Calculated properties

formula	space group	case	functional	remark	result	experiment
Ba2CdB2O6	-	(100) thin film, roughly 8 Å in thickness, outermost Ba sites occupied by Pb	r²SCAN	-	electron affinity χ 2.73 eV	-
Ru4Rh3Ni intermetallic	P-6m2, #187	(11-20) facet, 5.4 Å thick layer	HSE06	-	theoretical energy band gap 0.00 eV	-
cesium beryllium chloride CsBeCl3	C2/m, #12	(110) facet, 20.9 Å thick layer	HSE12	-	theoretical minimum direct band gap 6.960 eV	-
K3Na3Nb8P5O35	R32, #155	substitutional nitrogen impurity at the oxygen site (site 6 of 7), 1 out of 35	PBEsol	-	lattice parameter along the a axis 9.001 Å; unit-cell parameter c 30.44 Å; mean distance between the dopant and the closest atom 1.607 Å; volume change per atom 0.209 %	-
BiSbSe2Te	R3m, #160	2D form, 2L	HSE06@PBE	-	theoretical minimum direct band gap 1.121 eV	bulk BiSbSe2Te (alloy, R-3m): band gap = 0.16 eV (300 K, onset of infrared transmittance)
Hf5AlPb2 intermetallic	-	(101) thin film, roughly 7 Å in thickness, outermost Pb sites occupied by Sn	HSE06	-	E_vac − E_F 3.64 eV	-
ThCr2Si2-type GdIr2Si2	-	-	HSE06	not the ground state	total magnetic moment per atom 1.43 μB/atom	-
Cu3Au-type PtCu3	-	neutral interstitial oxygen, Cu-rich limit, 32-atom supercell	r²SCAN	-	formation energy E_f 0.02 eV	-